Calculated properties

HSE06 gives Cd7S3Te4 (space group Imm2) a calculated minimum direct band gap of 1.029 eV.
rVV10 gives Ba<sub>3</sub>Bi<sub>2</sub>Se<sub>6</sub> (space group #166) a calculated minimum direct band gap of 0.438 eV.
HSE06 predicts that Ba<sub>2</sub>O<sub>5</sub>I (space group #5) has a formation energy from the elements of -1.59 eV atom⁻¹.
r2SCAN gives Ti3VC2P2 (space group P3m1) a mean atomic volume of 12.2 Å^3/atom.
MACE-MPA-0 (machine-learned potential) gives Sr2PtCu (space group R3m) a lowest Γ-point phonon frequency excluding acoustic modes (imaginary reported as negative) of 74.27 cm^-1.
PBEsol gives Li4BaN2 (space group I41/amd) an elastic stiffness constant C<sub>13</sub> of 23.98 GPa, an elastic stiffness constant C<sub>33</sub> of 124.2 GPa, an elastic stiffness constant C<sub>44</sub> of 10.62 GPa, a polycrystalline Poisson's ratio ν (Hill average) of 0.320, a polycrystalline longitudinal elastic wave velocity v<sub>l</sub> of 5.091 km/s and a transverse wave speed c<sub>T</sub> in a polycrystalline solid of 2.619 km/s.
HSE06 gives LuInNb2O8 (space group Cm) a calculated minimum direct band gap of 5.535 eV.
r2SCAN gives Cu3Au-type NbIr<sub>3</sub> (under 2 GPa) a mean atomic volume of 14.7 Å^3/atom. Measurements on NbIr3 (Pm-3m) at ambient pressure find a volume of 14.75 Å³/atom (diffraction).
PBEsol predicts that InGa<sub>3</sub>Al<sub>2</sub>N<sub>6</sub> (space group #8) has an ε(0) of 10.4.
LDA+SOC gives Hf<sub>2</sub>SiB<sub>6</sub> (space group #191) a formation energy from the elements of -0.44 eV atom⁻¹.
r2SCAN gives tetragonal KN<sub>3</sub> (ε_[100] = -1%, uniaxial) a length of lattice vector c of 7.035 Å, a crystal density of 2.072 g/cm³, a mean NN distance of 1.615 Å, a d<sub>min</sub>(N–first shell) of 1.176 Å, a longest N–X distance (X = first-shell neighbor) of 1.176 Å and an average strain perpendicular to the loading direction of 0.295 %. Measurements on unstrained KN3 (I4/mcm) find c = 7.094 Å (diffraction) and a density of 2.04 g/cm³ (293 K).
evGW0@r²SCAN gives orthorhombic perovskite SrZrO<sub>3</sub> (space group #62) (biaxial ε<sub>∥</sub> = +2%, (001) plane) a calculated minimum direct band gap of 5.497 eV.
HSE06 predicts that CdYAl4 (space group Immm) has a density of states within about 0.2 eV of the Fermi energy of 0.258 states/eV per atom.
SG4 predicts that LiMgGaO<sub>3</sub> (space group #44) has a mean atomic volume of 8.9 Å^3/atom.
r2SCAN predicts that MgV<sub>2</sub>O<sub>6</sub> (space group #12) (remark: without LO-TO splitting) has a maximum zone-center phonon frequency (no LO-TO splitting) of 1016 cm^-1. When it is measured, the highest zone-centre phonon is 922 cm⁻¹ (monoclinic brannerite-type, powder, 300 K, Raman).
r²SCAN+D3(BJ) gives AlInGa2S4Se2 (space group P1) a mean atomic volume of 23.5 Å^3/atom.